Simulation summary

Pb4ZnSeTe4 (I4/mmm, #139) / DFT (PBEsol) (remark: doubtful: the gap is so narrow that the bands may be inverted) / hole mass (harmonic mean over directions) 0.153 m_e
GaBiSe2Te (P3m1), +1.6% biaxial strain in the (0001) plane / r2SCAN+D3(BJ) / strain normal to the (0001) plane -1.187 %
GaSeBr7 (Pc, #7), uniaxially strained by -1% along [100] / GW (G₀W₀@PBEsol) / calculated smallest direct gap 3.802 eV
CaOF (C2/m), +3.6% biaxial strain in the (001) plane / HSE06 hybrid DFT (remark: doubtful: two programs disagree under PBEsol) / hole mass (harmonic mean over directions) 6.483 m_e / energy relative to the unstrained cell 13.95 meV/atom
W4Mo3 (I4/mmm), +2% uniaxial strain along [110], other dimensions held / TASK / calculated band gap 0.0 eV
kesterite copper zinc tin selenide (I-4, #82), +4.5% [100]/[001] shear strain / SOGGA / energy relative to the unstrained cell 4.946 meV/atom / shear stress 1.583 GPa
CaZrN2 (P4/nmm, #129) / AM05 (remark: doubtful: it includes the strain energy of another functional's geometry) / formation energy -1.6 eV per atom
Hf2Ti6SiGe3 (C2, #5) / DFT (PBEsol) / reflectance at 589 nm 54.62 % / refractive index at 589 nm 3.232 / extinction coefficient at 589 nm 3.252 / refractive index at 193 nm 1.643 / extinction coefficient at 193 nm 2.525
Mn7Pd9 (I4/mmm, #139) / MS0 / magnetic moment 0.3 μB per atom
C4H21NO6 (P21/m, #11) / rVV10 (remark: doubtful: the cell isn't fully relaxed) / volume 8 Å³ per atom; vs experiment: volume = 8.33 Å³/atom (150 K, diffraction)
alpha-SnO (P4/nmm), +1.2% uniaxial strain along [110] / DFT-LDA (remark: doubtful: the gap is so narrow that the bands may be crossed or inverted) / calculated band gap 0.1 eV; vs experiment: unstrained SnO (P4/nmm): band gap = 0.7 eV (indirect, approximate)
AgSn2Se3 (C2/c) / MACE-MPA-0 (machine-learned potential) / volume 25 Å³ per atom
lanthanum orthotantalate (I41/a, #88), at 5 GPa / DFT (PBEsol) / electron effective mass 1.84 electron masses
BaFeCoP2 (I-4m2) / r2SCAN+rVV10 / density of states within about 0.4 eV of the Fermi level 0.467 states/eV per atom
PbGeSi (P-3m1, #164) / PET-MAD-S 1.6 (machine-learned potential) / volume 26 Å³ per atom
Ir2CdGa (Fm-3m, #225) / PET-MAD-S 1.6 (machine-learned potential) (remark: without LO-TO splitting) / highest zone-center phonon 207 cm⁻¹
TaSn3Se8 (P2/m) / rev-vdW-DF2 / formation energy -0.4 eV per atom
Rh3Co2 (Cmmm, #65) / DFT (PBEsol) / lattice constant a 3.900 Å / lattice constant b 12.27 Å / lattice constant c 2.604 Å / density 11.37 g/cm³ / mean distance to the nearest neighbour 2.443 Å
α-Al4SiC4, biaxially strained by -2% in the (0001) plane / r2SCAN-L / hole mass (harmonic mean over directions) 1.070 m_e / energy relative to the unstrained cell 14.50 meV/atom / mean in-plane stress, positive in tension -10.58 GPa
K4NaLiB2P4 (Cm) / r2SCAN+rVV10 / formation energy -0.5 eV per atom
BaSnAs (P21/m, #11) / PET-MAD-S 1.6 (machine-learned potential) / volume 33 Å³ per atom
TaNbCo4 (P-3m1, #164) / DFT (PBEsol) / density of states within about 0.4 eV of the Fermi level 1.428 states/eV per atom / spin polarisation near the Fermi level -5.73 % / largest spin moment on one atom 0.436 μB
InSc2Al4N7 (R3m, #160) / PET-MAD-S 1.6 (machine-learned potential) / elastic constant C44 46.28 GPa / Poisson's ratio (Hill average) 0.315 / longitudinal speed of sound in a polycrystal 8.239 km/s / transverse speed of sound in a polycrystal 4.286 km/s / elastic Debye temperature 619.5 K
TiIrSi (Pnma, #62), at 10 GPa / DFT (PBEsol) / volume 14 Å³ per atom